| Compound | Symmetry | Case | measured | Functional | Theoretical minimum vertical band gap [eV] |
|---|---|---|---|---|---|
| gallium phosphide | R-3m, no. 166 | -2.4% equibiaxial strain in (10-10) | unstrained GaP (F-43m): smallest direct gap 2.78 eV (298 K, at zone centre) | GW (G₀W₀@PBEsol) | 1.552 |
| magnesium tin nitride | P3m1, no. 156 | - | MgSnN2 (alloy, Fm-3m): band gap 2.3 eV | HSEsol | 0.661 |